Calculated properties

At the PET-OMat-S (machine-learned potential) level, Ag7Ni2 (Fmmm) shows an E_f of 0.13 eV/atom.
At the DFT-PBEsol level, Hf4MnCu (P4/mmm) (-1% uniaxial strain along [100]) shows a c lattice constant of 10.72 Å, a crystal density of 13.06 g/cm^3, a nearest-neighbor distance averaged over all atoms of 2.756 Å, a minimum distance from Cu to its nearest neighbors of 2.810 Å, a longest Cu–X distance (X = first-shell neighbor) of 3.160 Å and a mean transverse strain ε_trans of 0.323 %.
According to r2SCAN+rVV10, RhRu7 (Fm-3m) has an average volume per atom of 13.4 Å³ per atom.
According to DFT (r2SCAN), Sc4AgMg2In (R-3m) has an E_f of -0.25 eV/atom.
At the LAK level, IrTl2BiO8 (Cmmm) shows an electronic density of states near the Fermi level (within about 0.4 eV) of 0.089 states/eV per atom, a spin polarization ratio near the Fermi energy of 57.54 % and a maximum local spin moment of 1.224 μB.
At the DFT (LDA) level, Al4N2AsSb (P3m1) (at 5 GPa) shows an electronic density of states near the Fermi level (within about 0.2 eV) of 0.269 states/eV per atom.
According to BEEF-vdW, TiVPtS6 (Cm) has an average volume per atom of 20.7 Å³ per atom.
At the MACE-MPA-0 (machine-learned potential) level, Ga3AlAs4 (P3m1) shows an average volume per atom of 23.7 Å³ per atom.
According to DFT (r2SCAN), RuPt2PdSi4 (Pm) has a mean bond length between the Ru site and its 10 nearest neighbours of 2.618 Å.
According to LDA (VWN), Heusler Co2MnGa (-2.4% strain applied along the [110] axis) has a total magnetic moment per atom of 1.01 μB per atom. Experiment gives unstrained Co2MnGa (L21 full Heusler (Cu2MnAl type), Fm-3m) a saturation moment per atom of 1.012 μB (magnetometry).
At the DFT-PBEsol level, Ti2Co4GaAl (P4/mmm) shows a 589 nm reflectivity of 55.68 % and an index of refraction at 193 nm of 1.508.
At the DFT-PBEsol level, Co2Al3 (I4/mmm) (at 3 GPa) shows a ΔV/V of -1.805 %.